{"formula": "CuPdHf", "sg": "P4/nmm, No. 129", "case": "Ag_Pd defect, 1 in every 8 substituted", "xc": "r2SCAN meta-GGA", "substitution energy [eV]": 1.37}
{"formula": "(0 1 0)-oriented CdPt2Ca2 surface", "sg": "Immm, No. 71", "case": "slab thickness = 11.6 Å", "xc": "r2SCAN meta-GGA", "surface energy [J/m²]": 1.08}
{"formula": "AgCu3", "sg": "P4/mmm", "case": "neutral Ag vacancy, 32-atom cell", "xc": "HSE06 hybrid DFT", "density of states within about 0.4 eV of the Fermi level [states/eV per atom]": 0.237}
{"formula": "Al4InP2As3", "sg": "Imm2, No. 44", "case": "Cd_Al defect (site 1 of 4), 1 in every 12 substituted", "xc": "HSE06 hybrid DFT", "remark": "doubtful: it includes the strain energy of another functional's geometry", "substitution energy [eV]": 2.04}
{"formula": "(3 1 1)-oriented alpha-elemental tin surface", "case": "hydrogen-terminated film, 5.9 Å thick", "xc": "DFT-LDA", "electron affinity [eV]": 3.73}
{"formula": "Ag5AuTe8", "sg": "I-4, No. 82", "case": "Ag_i^{0} defect, 28-atom simulation cell, with respect to the elemental phases", "xc": "MACE-MPA-0 (machine-learned potential)", "formation energy [eV]": -0.04}
{"formula": "A15 PtV3", "xc": "HSE06 hybrid DFT", "Poisson's ratio (Hill average)": 0.291, "longitudinal speed of sound in a polycrystal [km/s]": 6.196, "transverse speed of sound in a polycrystal [km/s]": 3.366, "elastic Debye temperature [K]": 469.4}
{"formula": "tetragonal strontium titanium oxide", "sg": "I4/mcm, No. 140", "case": "Mg_Sr defect, 1 in every 8 substituted", "measured": "undoped SrTiO3 (perovskite, I4/mcm): band gap = 3.26 eV (single crystal, 3 K, optical absorption)", "xc": "HISS", "calculated widest gap near the Fermi level [eV]": 4.359, "calculated gap between filled and empty levels [eV]": 4.359}